double perovskite Ba2LuRuO6: calculated and measured properties

Lattice constant a: calculated: HSE06 8.281 Å | experiment: 8.272 Å (diffraction)
Volume: calculated: CHGNet 0.3.0+D3(BJ) (machine-learned potential) 14.32 Å³/atom; HSE06 14.11 Å³/atom; r2SCAN 14.2 Å³/atom; PBEsol 13.95 Å³/atom; optPBE-vdW 14.6 Å³/atom; PBE 14.48 Å³/atom | experiment: 14.15 Å³/atom (diffraction)